Al2S2Se [Immm] | PET-MAD-S 1.6 (machine-learned potential) | atomic volume: 19 Å³ per atom
Sc2TaNbGe2 [P-4m2] | HSE06 | atomic volume: 19 Å³ per atom
WRh3 [#194] | HSE06 | atomic volume: 14 Å³ per atom; vs observed: volume 14.00 Å³/atom (diffraction)
SrMgAsH [#156] | r2SCAN | atomic volume: 20 Å³ per atom
YScSi2O7 [C2] | PBEsol | atomic volume: 12 Å³ per atom
SrMgZn [#129] | r2SCAN+SOC | atomic volume: 28 Å³ per atom
In5PAs4 [I-4m2], +2.4% biaxial strain in the (001) plane | SevenNet-l3i5+D3(BJ) (machine-learned potential) | atomic volume: 29 Å³ per atom
Cd2LaS3 [P-3m1] | PBEsol | atomic volume: 22 Å³ per atom